First-principles data

## Hf$_{2}$O$_{12}$Si$_{2}$SnZr [C2], -1% uniaxial deformation along [010]
PET-OMAD-S (machine-learned potential) results
volume: 20.2 Å³/atom

## CoO$_{6}$Sn$_{2}$Ta [Fm$\bar{3}$m]
MACE-MPA-0 (machine-learned potential) results
volume: 12.7 Å³/atom

## Al$_{5}$Cu$_{3}$ [Pm], -1% uniaxial deformation along [100]
EAM (force field) results
volume: 15.0 Å³/atom

## CuSnAl4O8 [C2/m]
SevenNet-l3i5 (machine-learned potential) results
volume: 10.6 Å³/atom

## Al$_{2}$LaLuO$_{6}$ [I$\bar{4}$2m]
SevenNet-l3i5 (machine-learned potential) results
volume: 10.6 Å³/atom

## BiO$_{6}$Pb$_{2}$V [Pmm2]
GGA-PBE results
volume: 17.3 Å³/atom
observed: BiO6Pb2V (Pc): volume 16.36 Å³/atom (diffraction)

## cubic PbHfO3 [Pm-3m], started as Pm-3m
GGA-PBE results
volume: 14.5 Å³/atom
observed: PbHfO3 (Pbam): volume 14.12 Å³/atom (diffraction)

## H$_{2}$KPr [P$\bar{3}$m1]
r²SCAN results
remark: doubtful
volume: 19.4 Å³/atom

## PtPd2GaAl2 [Cmmm]
GGA-PBE results
volume: 14.8 Å³/atom

## CsSb$_{2}$Se$_{4}$ [P$\bar{1}$], under biaxial strain of +1% in the (001) plane
MACE-MPA-0+D3(BJ) (machine-learned potential) results
volume: 30.9 Å³/atom

## AgAlCu [P3m1]
EAM (force field) results
volume: 15.4 Å³/atom

## TiSTe [P3m1]
rev-vdW-DF2 results
volume: 22.7 Å³/atom

## Sc$_{4}$Se$_{3}$Te$_{3}$ [C2/m]
LDA results
volume: 25.7 Å³/atom

## CN$_{4}$Nb$_{4}$Ta [Amm2], under 12 GPa
r²SCAN results
volume: 10.6 Å³/atom

## La$_{2}$O$_{6}$ScY [Amm2], under 5 GPa
GGA-PBEsol results
volume: 14.3 Å³/atom

## YScAuGa [P-43m], at 6 GPa
GGA-PBEsol results
volume: 19.3 Å³/atom